DFT results

Rb3LiSb4O12 (R3, #146); r2SCAN; volume: 17 Å³ per atom
LiAgMnS2 (Fdd2, #43); r2SCAN; volume: 19 Å³ per atom
CsMnBr3 (P6_3/mmc, #194); r2SCAN; volume: 33 Å³ per atom [measured: volume = 32.76 Å³/atom (diffraction)]
Na4NiOF4 (P4/nmm, #129); r²SCAN+U; volume: 11 Å³ per atom
Rb2Cu5S6 (P-4m2); r2SCAN; volume: 21 Å³ per atom
Na2CdH4 (Fddd, #70); r2SCAN; volume: 14 Å³ per atom
CsRbSr2F6 (Fm-3m, #225); r2SCAN; volume: 21 Å³ per atom
MnOF2 (I4/mcm, #140); r²SCAN+U; volume: 13 Å³ per atom
LaVSe3 (Cmcm, #63); PBE; volume: 23 Å³ per atom
MnFe2B2 (P4/mbm, #127); PBE; volume: 9 Å³ per atom
monoclinic YO(OH); PBE0; volume: 11 Å³ per atom
AgHgTeI (Pmma, #51); r²SCAN+rVV10; volume: 34 Å³ per atom
Mn3FeTe4 (I-42m, #121); r²SCAN+rVV10; volume: 28 Å³ per atom
LaAuO2 (Pbcm, #57); r2SCAN; volume: 18 Å³ per atom
Ca2Fe3As4 (Ibam); r2SCAN; volume: 19 Å³ per atom
TeO3 (R-3c, #167); r²SCANh; volume: 11 Å³ per atom [measured: volume = 11.27 Å³/atom (diffraction)]
As4TeSe2 (Cm, #8); r²SCAN+rVV10; volume: 25 Å³ per atom
UPt2Ge2 (P4/nmm, #129); PBEsol; volume: 18 Å³ per atom
CsLaZnTe3 (Cmcm, #63); r2SCAN; volume: 40 Å³ per atom [measured: volume = 37.97 Å³/atom (153 K, diffraction)]
LiScZr2S6 (P-31m, #162); r²SCAN+rVV10; volume: 21 Å³ per atom
HfNbGaC (P3m1); PBEsol; volume: 15 Å³ per atom
LiBeAs (P4/nmm, #129); HSE06; volume: 14 Å³ per atom [measured: volume = 14.57 Å³/atom (diffraction)]
orthorhombic Cr2Mo3O12 (Pbcn); r²SCAN+U; volume: 16 Å³ per atom
Sc3SiN (Pm-3m, #221); r2SCAN; volume: 16 Å³ per atom